First-principles data

At the LDA level, monoclinic ScBr2I (C2/m) ((001) in-plane biaxial strain of +2.4%, no out-of-plane cell relaxation) shows a reciprocal of the direction-averaged inverse hole effective mass of 0.893 m_0. According to PBEsol, TiMnCoGa (F-43m) (-2.4% biaxial strain in the (001) plane) has a calculated density of 8.134 g cm⁻³, a mean NN distance of 2.487 Å, a minimum distance from Mn to its nearest neighbors of 2.487 Å, a largest Mn–ligand distance in the first coordination shell of 2.487 Å and an out-of-plane strain normal to (001) of 2.772 %. At the HSE06+D3 level, 3R-tungsten disulphide (R3m) (under +1.5% shear between [1-100] and [11-20]) (remark: doubtful) shows a conduction-band effective mass of 0.53 m_0. At the r2SCAN level, NaLiV2Se3S (C2/m) (+3% biaxial strain in the (001) plane, other dimensions held) (remark: doubtful: the gap is so narrow that the bands may be inverted) shows a reciprocal of the direction-averaged inverse hole effective mass of 1.271 m_0. According to optB86b-vdW, tetragonal Al3Ir2Mn (P4/mmm) (remark: doubtful: it includes the strain energy of another functional's geometry) has an enthalpy of formation of -0.71 eV/atom. At the rVV10 level, triclinic C7H6ClNO4S (P-1) (under uniaxial strain of -1.5% in the [001] direction) (remark: doubtful: the cell may not be fully relaxed) shows a volume of 10.7 Å³ per atom. Measurements on unstrained C7H6ClNO4S (P-1) find a volume of 11.39 Å³/atom (298 K, diffraction). According to r2SCAN, monoclinic Ni2Pt5Co2Ru (P2/m) (remark: doubtful) has an arithmetic mean of the Voigt and Reuss shear moduli of 107.7 GPa, an aggregate Young's modulus Y (VRH) of 280.8 GPa, a ν (Hill average) of 0.304, a polycrystalline longitudinal sound velocity of 4.875 km s⁻¹, an isotropic aggregate V_S of 2.586 km s⁻¹ and a θ_D^el of 361.1 K. According to PBEsol, CoPt2PdGe4 (Pm) has a DOS near E_F (about ±0.2 eV) of 0.332 states/eV per atom. According to MACE-MPA-0 (machine-learned potential), hexagonal ordered K0.5Rb0.5LaO2 (P-6m2) has a bulk modulus of 63 GPa. At the SOGGA level, triclinic C4H5N3O2 (P1) (under uniaxial strain of +1% in the [010] direction) (remark: doubtful) shows a conduction-band effective mass of 2.96 m_0. According to mBEEF, rhombohedral TlIBr6 (R-3m) has a conduction-band effective mass of 0.56 m_0. According to HSE06, rhombohedral YLuAsSb (R3m) has a DOS near E_F (about ±0.2 eV) of 0.096 states/eV per atom, an arithmetic mean of the Voigt and Reuss shear moduli of 48.51 GPa, an aggregate Young's modulus Y (VRH) of 119.0 GPa, a C11 of 131.3 GPa, a C12 of 35.49 GPa and a C13 of 48.94 GPa. At the M05-2X level, rhombohedral Te2Se (R3m) ((0001) in-plane biaxial strain of -1.2%) shows a calculated minimum direct band gap of 2.838 eV. At the MACE-MPA-0 (machine-learned potential) level, tetragonal Ni6AlZr (P4/mmm) (same cell size and shape as ZrCoNi6) shows an arithmetic mean of the Voigt and Reuss shear moduli of 79.64 GPa, an aggregate Young's modulus Y (VRH) of 209.1 GPa, a C11 of 300.6 GPa, a C12 of 103.5 GPa, a C13 of 154.1 GPa and a C33 of 247.8 GPa. According to PBEsol, monoclinic ordered Cd0.25Hg0.25Zn0.5Te (Pm) has an enthalpy of formation of -0.32 eV/atom. At the r2SCAN level, TlI-type tin(II) sulfide shows a calculated minimum direct band gap of 1.057 eV. In experiments on SnS (orthorhombic, Pnma), the smallest direct gap is 1.3 eV (bulk).